crystal & symmetry & case & measured & theory & remark & result \\
\hline
niobium tungsten telluride (NbW3Te8) & Pmm2, orthorhombic & - & - & optB88-vdW & - & average volume per atom 27.6 Å3/atom \\
zinc germanium dinitride & R3m, rhombohedral & - & ZnGeN2 (Pna21): volume = 11.40 Å³/atom (diffraction) & PBE+D3(BJ) & - & average volume per atom 11.7 Å3/atom \\
ordered HfGa0.75Al0.25 & Pmmm, orthorhombic & - & - & WC & - & D(E) averaged from about 0.2 eV below to about 0.2 eV above E_F 0.700 states/eV per atom \\
rock-salt zirconium(III) nitride & Fm-3m, cubic & uniaxially strained by -2.4% along [110] & unstrained ZrN (Fm-3m): volume = 11.99 Å³/atom (diffraction) & r²SCAN & - & average volume per atom 11.9 Å3/atom \\
rock-salt hafnium(IV) carbide & Fm-3m, cubic & biaxially strained by +1.5% in the (110) plane & unstrained HfC (Fm-3m): density = 12.7 g/cm³ (ceramic, 298 K) & GGA-PBE & - & volumetric mass density 12.25 g cm⁻³; avg. NN distance r_NN 2.337 Å; minimum first-shell distance around Hf 2.337 Å; maximum distance from Hf to its first-shell neighbors 2.363 Å; perpendicular strain ε_⊥ along the (110) normal -0.741 % \\
SnGeSi2O8 & Pm, monoclinic & uniaxially strained by +2.4% along [001] & - & MACE-MPA-0 (machine-learned potential) & - & total energy per atom referenced to zero strain 3.826 meV atom⁻¹; stress along the uniaxial loading direction (positive for tension) 5.381 GPa \\
calcium osmium hydride (Ca2OsH6) & Fm-3m, cubic & biaxially strained by -1% in the (110) plane & - & GGA-PBEsol & - & total energy per atom referenced to zero strain 1.275 meV atom⁻¹; mean in-plane stress σ_∥ (positive = tensile) -1.402 GPa \\
ordered Cd0.5Hg0.5Se & P-4m2, tetragonal & - & - & PET-OMat-S (machine-learned potential) & - & polycrystalline shear modulus in the Voigt-Reuss-Hill approximation 14.48 GPa; polycrystalline Young's modulus (Hill) 39.01 GPa; C11 66.68 GPa; C12 23.84 GPa; C13 37.10 GPa; C33 53.19 GPa \\
ZnSiN2 & R3m & - & - & PET-OMat-S+D3(BJ) (machine-learned potential) & - & K_0 175 GPa \\
2H delafossite copper aluminum dioxide & - & uniaxially strained by -1.5% along [0001] & unstrained CuAlO2 (delafossite 3R, R-3m): highest zone-centre phonon = 773 cm⁻¹ (powder, 300 K, Raman spectroscopy) & CHGNet 0.3.0 (machine-learned potential) & without LO-TO splitting & highest Γ-point phonon frequency 686 cm⁻¹ \\
scandium monotelluride & Fm-3m, cubic & - & - & r²SCAN & without LO-TO splitting & highest Γ-point phonon frequency 199 cm⁻¹ \\
HfTiSe4 & P-4m2 & - & - & rSCAN & doubtful: it includes the strain energy of another functional's geometry & heat of formation -1.03 eV per atom \\
trigonal tellurium & - & uniaxially strained by -0.8% along [11-20] & unstrained Te (P3121): band gap = 0.34 eV (300 K) & DFT-LDA & - & calculated band gap E_g 0.00 eV \\
rubidium bromide & Pm-3m, cubic & biaxially strained by +2% in the (001) plane & unstrained RbBr (Fm-3m): electronic permittivity = 2.3 (square of refractive index); unstrained RbBr (rocksalt, Fm-3m): refractive index = 1.55 (single crystal) & PBEsol+D3(BJ) & - & lowest optical-branch frequency at the BZ center (negative for an imaginary mode) 82.90 cm⁻¹; average high-frequency dielectric constant 3.065; directionally averaged long-wavelength refractive index 1.751; extraordinary minus ordinary refractive index -0.003 \\
vanadium(IV) oxide & P42/mnm, tetragonal & in the unit cell of TaO2 & - & GGA-PBEsol & - & net magnetization 0.33 μB/atom \\
Cd4ZnSeS4 & Cm & -2.4% uniaxial strain along [010] & - & HSE06@PBE & - & calculated lowest direct band-gap energy E_dir 1.842 eV \\
barium calcium titanium oxide (BaCaTi2O6) & Fm-3m, cubic & in the unit cell of BaPbTi2O6 & - & GGA-PBEsol & - & avg. NN distance r_NN 2.140 Å; ⟨d_NN⟩ (Ca site, 12-fold coordination) 2.795 Å \\
Pt3Ni5Si4 & P3m1 & - & - & PET-OMat-S (machine-learned potential) & - & C44 58.11 GPa; VRH Poisson's ratio 0.354; speed of sound (longitudinal, polycrystalline) 4.609 km/s; transverse wave speed c_T in a polycrystalline solid 2.193 km/s; Debye temperature Θ_D from the average sound velocity 314.2 K \\
spinel zinc indate & - & - & - & GGA-PBE & doubtful & K_0 135 GPa \\
intermetallic TaNb2Bi3 & Cm, monoclinic & - & - & PET-OMat-S+D3(BJ) (machine-learned potential) & - & heat of formation 0.41 eV per atom \\
neodymium nickel oxide (Nd2NiO4) & I4/mmm, tetragonal & - & volume = 12.96 Å³/atom (diffraction) & GGA-PBE & - & average volume per atom 13.0 Å3/atom \\
Pt3NiSi4 & Pm & - & - & SCAN & doubtful: it includes the strain energy of another functional's geometry & heat of formation -0.75 eV per atom \\
ordered TaSi0.5Ge0.5 & Pmmm, orthorhombic & - & - & DFT-LDA & - & D(E) averaged from about 0.2 eV below to about 0.2 eV above E_F 0.403 states/eV per atom; ⟨v_F⟩ 8.276 10⁵ m/s \\
Cs2O6IBr & Cm & - & - & GGA-PBEsol & without LO-TO splitting & highest Γ-point phonon frequency 784 cm⁻¹ \\
manganomanganic oxide & I41/amd, tetragonal & uniaxially strained by -2.25% along [001] & - & GGA-PBE & not the ground state & calculated band gap E_g 0.00 eV \\
AlGaAs2 & Pmn21 & - & - & PET-MAD-S 1.6 (machine-learned potential) & - & ΔE vs. P3m1 order 0.805 meV atom⁻¹ \\
sodium mercury antimonide (Na4HgSb2) & R-3m, rhombohedral & - & - & WC & - & K_0 19 GPa \\
sodium silver oxide (NaAgO) & I4/mmm, tetragonal & I4/mmm before relaxation & volume = 17.43 Å³/atom (diffraction) & SevenNet-l3i5 (machine-learned potential) & - & average volume per atom 18.0 Å3/atom \\
ordered Hf0.25Ti0.75O2 & Cm, monoclinic & biaxially strained by +2% in the (100) plane & - & GFN1-xTB (tight binding) & doubtful & orientationally averaged effective hole mass (harmonic average) 3.048 m_e \\
AlB5N6 & P-62m & +3% biaxial strain in the (0001) plane & - & GFN1-xTB (tight binding) & - & total energy per atom referenced to zero strain 46.14 meV atom⁻¹; mean in-plane stress σ_∥ (positive = tensile) 22.30 GPa \\
Sn2PbSi & P3m1 & - & - & PET-OMAD-S (machine-learned potential) & - & K_0 42 GPa \\
magnesium cadmium mercury oxide (Mg4CdHgO6) & P2/m, monoclinic & - & - & HSE06@PBE & - & calculated lowest direct band-gap energy E_dir 2.937 eV \\